2H-CdI2 in P-3m1 / HSE06 / theoretical band gap 3.17 eV; vs observed: band gap 3.48 eV (an indirect gap, at 77 K, by optical absorption, on a single crystal)
niobium tungsten tin selenide (Nb2WSnSe8) in Imm2 / LDA (remark: doubtful) / density of states within about 0.4 eV of the Fermi level 0.586 states/eV per atom
gold aluminum oxide (AuAlO2) in P4/mmm / r²SCAN+D3(BJ) / mean Fermi velocity 1.885 10⁵ m/s
titanium molybdenum nitride (TiMo2N3) in P-6m2 / BLYP (remark: doubtful: it includes the strain energy of another functional's geometry) / energy relative to the P-3m1 order 13.34 meV/atom